Lu3Ir3H [Pmmm]
functional: r2SCAN+rVV10
volume: 16.2 Å³ per atom

HgGeSe3 [C222]
functional: r2SCAN+rVV10
volume: 27.2 Å³ per atom

MgCu2Si2 [I4/mmm]
functional: PBEsol
volume: 14.8 Å³ per atom

SrAu5 [F-43m]
functional: r2SCAN
volume: 20.5 Å³ per atom
experimental value: SrAu5 (P6/mmm): volume 21.10 Å³/atom (diffraction)

ScAl2Se3Br2 [P-3m1]
functional: r2SCAN+D4
volume: 26.8 Å³ per atom

CaPt2O6 [P-31m]
functional: r2SCAN
volume: 12.9 Å³ per atom

Rb2P3 [Fmmm]
functional: r2SCAN
volume: 32.2 Å³ per atom
experimental value: volume 31.77 Å³/atom (diffraction)

Y-123 (Ba2YCu3O7)
functional: PBEsol
volume: 12.9 Å³ per atom
experimental value: volume 13.24 Å³/atom (diffraction)

KPt3Al2 [P6/mmm]
functional: r2SCAN
volume: 18.2 Å³ per atom

LaPd2Al3 [P6/mmm]
functional: r2SCAN
volume: 18.7 Å³ per atom
experimental value: volume 18.51 Å³/atom (diffraction)

PaSb [R-3m]
functional: r2SCAN
volume: 30.1 Å³ per atom

Ti3NbCN3 [R3m]
functional: r2SCAN
volume: 10.0 Å³ per atom

Si3H2S [C2/m]
functional: HSE06+D3
volume: 18.2 Å³ per atom

Zn3TeO6 [R3]
functional: r2SCAN+rVV10
volume: 10.6 Å³ per atom
experimental value: Zn3TeO6 (C2/c): volume 11.32 Å³/atom (293 K, diffraction)

ordered BaGe2.5Si1.5O9 [P-6]
functional: r2SCAN+rVV10
volume: 13.4 Å³ per atom

ZnAl2GeN4 [Pc]
functional: r2SCAN+rVV10
volume: 10.8 Å³ per atom

ErSeI [Pmmn]
functional: vdW-DF-cx
volume: 33.6 Å³ per atom

CaMgSiO4 [I-4]
functional: r2SCAN+rVV10
volume: 12.3 Å³ per atom
experimental value: CaMgSiO4 (Pnma): volume 12.24 Å³/atom (diffraction)

Zr2BTe [P6_3/mmc]
functional: PBE
volume: 19.3 Å³ per atom

LaZnSi [P-6m2]
functional: r2SCAN
volume: 22.6 Å³ per atom

IrTeCl [C2/m]
functional: r2SCAN+rVV10
volume: 23.6 Å³ per atom

K2Sn2BiAs [Pca21]
functional: r2SCAN
volume: 35.0 Å³ per atom

CdZrN2 [R-3m]
functional: r2SCAN
volume: 12.9 Å³ per atom

RbHI2 [C2/m]
functional: r2SCAN+rVV10
volume: 35.3 Å³ per atom

ordered Hf0.5Zr0.5O2 [P-1]
functional: r2SCAN
volume: 11.7 Å³ per atom

K2PtH2 [Fddd]
functional: r2SCAN
volume: 20.1 Å³ per atom

RbNa2Au3Bi2 [P-3m1]
functional: r2SCAN+rVV10
volume: 32.7 Å³ per atom

TmRu3B2 [P6/mmm]
functional: r2SCAN
volume: 12.9 Å³ per atom
experimental value: volume 12.97 Å³/atom (diffraction)

SrPt3B2 [P6/mmm]
functional: r2SCAN
volume: 14.5 Å³ per atom

Na2ZrS3 [C2/m]
functional: r2SCAN+rVV10
volume: 20.7 Å³ per atom

BaCeCl6 [R-3]
functional: r2SCAN
volume: 33.7 Å³ per atom

Sc2Sb [P4/nmm]
functional: r2SCAN
volume: 23.2 Å³ per atom
experimental value: volume 23.09 Å³/atom (293 K, diffraction)